DFT results

According to GGA-PBEsol, Mn5Fe2Ni7 (P4/mmm) (+2.4% biaxial strain in the (001) plane) has a net magnetic moment of 2.00 μB per atom.
At the HSE06+D3(BJ) level, C₆H₁₄N₄O₄S₂ (#2) shows a computed band gap of 3.66 eV.
According to r2SCAN+D3(BJ), C₈H₄N₂Se₂ (#14) (remark: without LO-TO splitting) has a highest zone-center phonon frequency of 3215 cm⁻¹.
In the lab, AlSb (F-43m) shows a formation enthalpy of -50.4 kJ/mol. According to GGA-PBEsol, AlSb (aluminum antimonide) (#63) has a formation energy of 0.01 eV per atom.
According to GAM, LaPd₄Zn (#216) has a volume of 19.4 Å³ per atom.
According to r2SCAN meta-GGA, TaNb₂W₃Al₂ (#5) has a lattice constant a of 7.152 Å, a lattice constant b of 7.173 Å, a lattice constant c of 5.092 Å, a density of 12.36 g/cm³, a mean distance to the nearest neighbour of 2.605 Å and a β of the conventional cell of 90.32 °.
At the GGA-PBEsol level, Ru3Pt2Ag (Cm) (+1% biaxial strain in the (001) plane) shows a computed band gap of 0.00 eV.
Measurements on unstrained Rh (Fm-3m) find a volume of 13.75 Å³/atom (diffraction). At the TM level, Rh (metallic rhodium) (#225) (-1.2% uniaxial strain along [111]) shows a volume of 13.6 Å³ per atom.
At the DFT-LDA level, CoAl₂Ge₂ (#12) (remark: doubtful: it includes the strain energy of another functional's geometry) shows a formation energy of -0.21 eV per atom.
According to DSH, C₁₃H₁₁Br₂N₂Sb (#8) has a computed smallest direct gap of 4.466 eV.
At the GGA-PBEsol level, AuNi₂IO₆ (#146) shows a density of 8.039 g/cm³, a mean distance to the nearest neighbour of 1.979 Å, a lattice constant a of 5.315 Å and a mean distance from the Au site to its 6 nearest neighbours of 2.367 Å.
According to PET-MAD-S 1.6 (machine-learned potential), Zr₅W₂ (#166) (remark: doubtful: the cells may differ in a second way, such as a distortion that only some of them made, so their differences needn't come from the stated change) has a shear modulus (Hill average) of 21.12 GPa, a Young's modulus (Hill average) of 59.22 GPa, an elastic constant C11 of 142.7 GPa, an elastic constant C12 of 83.15 GPa, an elastic constant C13 of 64.59 GPa and an elastic constant C33 of 197.0 GPa.
According to HSE06 hybrid DFT, NaRhS₂ (#160) has a computed band gap of 2.00 eV.
At the GGA-PBEsol level, Sr₂AgBi (#123) (P4/mmm order with 33% unlike pairs) shows a volume of 31.1 Å³ per atom.
At the HSE06 hybrid DFT level, Ga₂TeSe₄ (#87) (+2% uniaxial strain along [001]) shows a computed band gap of 2.31 eV.
According to DFT-LDA, CrNiF₆ (#148) has a net magnetic moment of 0.00 μB per atom.
At the r2SCAN+D4 level, C38H22 (P21/c) shows a hole mass (harmonic mean over directions) of 3.140 m_e.
At the MACE-MPA-0 (machine-learned potential) level, Sr₂As₂O₂S₃ (#12) shows a volume of 20.9 Å³ per atom.
According to GGA-PBEsol, double perovskite Ba2CdWO6 (Fm-3m) has a Poisson's ratio (Hill average) of 0.314, a longitudinal speed of sound in a polycrystal of 5.241 km/s, a transverse speed of sound in a polycrystal of 2.732 km/s and an elastic Debye temperature of 373.4 K.
At the DFT-LDA level, Sc₆CuTeSe (#174) shows a density of states within about 0.4 eV of the Fermi level of 1.168 states/eV per atom.
Experimentally, In0.5Al0.5P (zincblende random alloy, F-43m) has a smallest direct gap of 2.6 eV (film, low-temperature optical absorption). According to HSE06 hybrid DFT, InAlP2 (P3m1) has a computed smallest direct gap of 2.466 eV and a hole mass (harmonic mean over directions) of 0.327 m_e.
According to GGA-PBEsol, Zr₂MoGe₂ (#127) has a density of states within about 0.2 eV of the Fermi level of 0.334 states/eV per atom.
According to r2SCAN meta-GGA, Ir₃Co₄ (#160) has a computed band gap of 0.00 eV.
According to r2SCAN meta-GGA, Sc₂Al₃SiGe (#2) (P-1 order with 0% unlike pairs) has a density of states within about 0.4 eV of the Fermi level of 0.289 states/eV per atom and an energy relative to the Cm order of -1.031 meV/atom.